Computed values

| formula | method | volume per atom [A^3/atom] | experiment |
|---|---|---|---|
| β-copper(I) bromide | GFN1-xTB (tight binding) | 24.5 | volume 23.77 Å³/atom (diffraction) |